Computed values

WC predicts that Fe<sub>2</sub>CoNi (space group No. 123) (biaxially strained by -4.5% in the (110) plane) has a computed band gap of 0.00 eV.

hybrid DFT (HSE06) gives Ta<sub>4</sub>Nb<sub>5</sub> (space group No. 164) a computed band gap of 0.00 eV.

hybrid DFT (HSE06) predicts that CaGeC<sub>2</sub>O<sub>6</sub> (space group No. 148) has a computed band gap of 4.91 eV.

hybrid DFT (HSE06) gives Mo<sub>3</sub>Co<sub>2</sub>NiSi<sub>3</sub> (space group No. 156) (uniaxially strained by +2% along [1-100], zero transverse strain) a computed band gap of 0.00 eV.

r2SCAN-L predicts that Y<sub>3</sub>Al (space group No. 221) has a computed band gap of 0.00 eV.

DFT (PBEsol) predicts that Ti<sub>2</sub>NbCo<sub>8</sub>Al (space group No. 69) (biaxially strained by +1% in the (001) plane) has a computed band gap of 0.00 eV.

HISS predicts that C14H18Cu2Cl4N2 (space group C2/m) (on the lattice of C14H18Au2Cl4N2) has a computed band gap of 1.84 eV.

In experiments on GeSb4Te7 (amorphous), the optical gap is 0.5 eV (film, optical transmission). hybrid DFT (HSE06) predicts that trigonal GST147 (+2.25% shear, axes [11-20] and [1-100]) has a computed band gap of 0.47 eV.

r2SCAN0 gives CdB2O4 (space group I4/m) a computed band gap of 5.33 eV.

HSEsol predicts that Au<sub>4</sub>Ag<sub>3</sub>CdIn (space group No. 2) (ordered P-1 structure with 100% unlike-atom pairs) has a computed band gap of 0.00 eV.

DFT (PBEsol) gives dichromium triselenide (Cr<sub>2</sub>Se<sub>3</sub>) (space group No. 163) (biaxially strained by +2% in the (0001) plane) a computed band gap of 0.00 eV.

MN12-SX gives In<sub>2</sub>Ga<sub>2</sub>STe<sub>3</sub> (space group No. 156) a computed band gap of 0.77 eV.

In experiments on YTaN2O (alloy, Pnma) at ambient pressure, the band gap is 2.1 eV (diffuse reflectance). TPSSh predicts that YTaN<sub>2</sub>O (space group No. 99) (external pressure of 5 GPa) has a computed band gap of 1.55 eV.

hybrid DFT (HSE06) predicts that Cd<sub>3</sub>Hg<sub>2</sub>Zn<sub>3</sub>S<sub>8</sub> (space group No. 156) (uniaxially strained by -0.5% along [0001]) has a computed band gap of 1.63 eV.

DFT (r2SCAN) predicts that SrMgAg<sub>5</sub> (space group No. 119) (biaxially strained by -1% in the (001) plane) has a computed band gap of 0.00 eV.

DD-r2SCANH gives YSH (space group No. 187) a computed band gap of 2.72 eV.

PBE0 predicts that HfTi<sub>3</sub>O<sub>8</sub> (space group No. 8) (biaxially strained by +1% in the (100) plane) has a computed band gap of 4.39 eV.

hybrid DFT (HSE06) gives Li<sub>2</sub>CdGeSe<sub>2</sub>Te<sub>2</sub> (space group No. 42) a computed band gap of 1.45 eV.

SCAN0 predicts that GaLuO3 (space group P2/m) has a computed band gap of 4.32 eV.

DFT (LDA) predicts that potassium tetrachloroplumbate(II) (K<sub>2</sub>PbCl<sub>4</sub>) (space group No. 12) (biaxially strained by +0.8% in the (001) plane) has a computed band gap of 3.08 eV.

r2SCANh gives Cu2HgSiS4 (space group I-42m) (at 4 GPa) a computed band gap of 1.57 eV.

HSE06+D3 gives HfTiS<sub>3</sub>Se (space group No. 6) (biaxially strained by +1.5% in the (100) plane) a computed band gap of 0.97 eV.

hybrid DFT (HSE06) gives BaNiO2 (space group P3121, #152) (on the lattice of BaZnO2) a computed band gap of 2.65 eV.

WC predicts that Ta<sub>2</sub>NbRu<sub>3</sub> (space group No. 123) (external pressure of 10 GPa) has a computed band gap of 0.00 eV.

evGW0@r2SCAN gives InSb<sub>3</sub>S<sub>3</sub>Te<sub>3</sub> (space group No. 6) a computed band gap of 0.37 eV.

hybrid DFT (HSE06) gives Pb<sub>4</sub>CaO<sub>5</sub> (space group No. 87) a computed band gap of 1.40 eV.

WC predicts that CaAg<sub>6</sub>Ge<sub>2</sub> (space group No. 123) (same cell size and shape as CaAg<sub>6</sub>Sn<sub>2</sub>) has a computed band gap of 0.00 eV.

HSE12 gives TiNi<sub>5</sub>Cu<sub>2</sub> (space group No. 139) (biaxially strained by +0.8% in the (001) plane) a computed band gap of 0.00 eV.

DFT (LDA) predicts that PtN<sub>2</sub>O<sub>2</sub> (space group No. 166) has a computed band gap of 1.58 eV.

revTPSS gives ZrMo<sub>6</sub>P<sub>4</sub> (space group No. 187) (same cell size and shape as ZrFe<sub>6</sub>P<sub>4</sub>) a computed band gap of 0.00 eV.

As measured, CdSe (phase not stated) has a band gap of 1.74 eV (bulk material). MN15-L gives cadmium(II) selenide (CdSe) (space group No. 194) a computed band gap of 1.10 eV.

DFT (r2SCAN) predicts that Fr<sub>2</sub>PtF<sub>6</sub> (space group No. 225) (same cell size and shape as Fr<sub>2</sub>NiF<sub>6</sub>) has a computed band gap of 3.13 eV.